formula & space group & system & functional & remark & result & experimental value \\
\hline
BeWO$_{4}$ & I$\bar{4}$ & - & rev-vdW-DF2 & - & cell volume per atom 19.4 Å³/atom & - \\
Sc$_{2}$Zr$_{3}$IrPt$_{2}$ & Ama2 & - & r2SCAN & - & cell volume per atom 19.6 Å³/atom & - \\
LaMg3 & Fm-3m & (100) surface & PBE & - & surface energy γ 0.84 J/m² & - \\
Pt$_{6}$Bi$_{2}$P & I4/mmm & - & PBE & - & cell volume per atom 18.5 Å³/atom & - \\
NV⁻ in 3C-SiC with cap Ge and side C at (−2, −2, 0)% strain & - & - & VASP (PBE) & - & ZFS parameter D 1699 MHz; rhombic fine-structure parameter E 562 MHz; ¹³C Fermi contact term at C1 45.9 MHz; ¹³C dipolar hyperfine coupling b at C1 29.7 MHz & - \\
MgRh$_{2}$Ir$_{2}$Be$_{2}$ & I4/mmm & - & r2SCAN & - & cell volume per atom 12.3 Å³/atom & - \\
zircon-type TiSiO$_{4}$ & - & - & r2SCAN & - & net spin moment 0.00 μB per atom & - \\
Zr$_{2}$VAs$_{2}$ & P4/nmm & - & PBEsol & - & heat of formation -1.01 eV atom⁻¹ & - \\
(1 1 0)-oriented CrTiO$_{5}$ surface & Cmc2$_{1}$ & treated as non-magnetic & r2SCAN+rVV10 & - & ionization potential (IP) 8.34 eV & - \\
C-doped GaAs–5% GaP (doping level 10^16 cm⁻³) annealed at 500 °C after growth at 800 °C in 10^−2 bar of hydrogen at anion share 0.2 & - & - & our DFT code (r2SCAN) & - & decimal logarithm of the hole number density per cubic centimetre 16.15; acceptor level above the valence band maximum 0.0211 eV; supersaturation in energy terms 0.365 eV & - \\
Hf$_{2}$IrAl$_{3}$ & R$\bar{3}$m & - & r2SCAN & - & crystal density 10.51 g/cm³; formation energy with respect to competing phases -29 meV atom⁻¹; cohesive energy (E$_{coh}$) 5.89 eV atom⁻¹; N(E$_{F}$) 0.50 per eV per atom & - \\
Sn$_{17}$GeSe$_{36}$ & P$\bar{3}$m1 & - & r2SCAN+rVV10 & - & cell volume per atom 26.2 Å³/atom & - \\
ZrGe$_{2}$ & Cmcm & - & r2SCAN & - & heat of formation -0.63 eV atom⁻¹ & - \\
Cu/Ru(0001) at −1% strain, 200 °C, 100 Pa & - & - & our DFT code (PBE) & - & lowest second-layer exchange energy 1.28 eV; energy barrier for O + H 1.08 eV; log10 of the time to clean the surface in seconds -0.95 & - \\
SrNb$_{2}$O$_{3}$(PO$_{4}$)$_{2}$ & R32 & - & r2SCAN & - & cell volume per atom 13.1 Å³/atom & - \\
PbF2 & Fm-3m & - & r2SCAN & - & modulus of rigidity 25 GPa; E-modulus 67 GPa & shear modulus = 22.43 GPa (fluorite, 298 K, Hill average of single-crystal elastic constants, resonance), Young's modulus = 60.6 GPa (β) \\
Tl recoil in InP under −1.6% strain & - & - & PBEsol & - & formation energy E$_{f}$ of the Frenkel pair 4.65 eV; pair relaxation volume -12.8 Å³ & - \\
Cu$_{2}$Ta$_{3}$PS$_{4}$ & Pm & - & LDA & - & crystal density 8.89 g/cm³; N(E$_{F}$) 0.16 per eV per atom & - \\
CuAlTe2 & P-4m2 & (001) surface & r2SCAN+rVV10 & - & ionization energy (IE) calculated with a semilocal XC functional 4.58 eV; E$_{vac}$ − E$_{CBM}$ (semilocal DFT) 3.43 eV & - \\
ThOSe & P4/nmm & - & r2SCAN+D4 & - & net spin moment 0.00 μB per atom & - \\
(10$\bar{1}$2)-oriented LaNiSb surface & P6$_{3}$/mmc & treated as non-magnetic & r2SCAN+rVV10 & - & work function 3.15 eV & - \\
(0 1 0)-oriented CuAl$_{2}$Te$_{3}$I surface & Cm & - & r2SCAN+rVV10 & - & ionization energy (IE) calculated with a semilocal XC functional 5.05 eV; E$_{vac}$ − E$_{CBM}$ (semilocal DFT) 3.63 eV & - \\
TlCu$_{5}$Se$_{3}$ & P4$_{2}$/mnm & - & PET-MAD corrected by r2SCAN, by classical dynamics & the mean slope of a curved Arrhenius plot & Arrhenius barrier E$_{act}$ for Cu diffusion in the ideal crystal, by MD with a DFT-corrected force field 0.59 eV & - \\
(0 0 1)-oriented ThNBr surface & P4/nmm & - & r2SCAN+D4 & - & surface energy γ 0.18 J/m² & - \\
Ba3Cu2Au2 & Immm & - & PBE & - & heat of formation -0.43 eV atom⁻¹ & - \\
Pt on 1-plane BeTe on Si(110) & - & - & our DFT code (LDA) & - & electron injection barrier 1.06 eV; work of separation W$_{sep}$ 1.54 J/m²; FLP factor S 0.14 & - \\
spinel CdIn$_{2}$O$_{4}$ & Fd$\bar{3}$m & - & HSE06 & - & computed bandgap 2.57 eV & - \\
Cu$_{4}$I$_{3}$Cl & P$\bar{4}$3m & ion: Cu, by: vacancy, directions: 3 & r2SCAN+rVV10 (on a learned potential's structures, which DFT didn't relax again where its forces were small, with any size correction from that potential's own relaxations) & - & E$_{m}$ (Cu vacancy, 3D) 0.22 eV & - \\
TiN/2.75 nm HfO$_{2}$/0.4 nm SiO$_{2}$ gate stack (cap plane: 1 Sc + 1 Ti, O-plane vacancies: 3, contact-plane vacancies: 4, 2nd plane: 1 C) & - & - & PBEsol & - & work of separation W$_{sep}$ 8.25 J/m² & - \\
Ti5Sn3C3 & R3m & - & r2SCAN & - & cell volume per atom 15.0 Å³/atom & - \\
20 µm thick 2H-GaN layer with a doping concentration of 2 × 10¹⁵ cm⁻³ & - & - & VASP (PBE) & - & V$_{BD}$ 2610 V; common logarithm of the tunnelling current at the onset of breakdown -3.33 A/cm²; electric field at α$_{n}$ = 10⁴ cm⁻¹ 2.46 MV/cm; E$_{th}$ for impact ionization by holes 3.05 eV & - \\
HfPd3 & Pm-3m & - & r2SCAN & - & cell volume per atom 15.8 Å³/atom & HfPd3 (P63/mmc): volume = 15.57 Å³/atom (diffraction) \\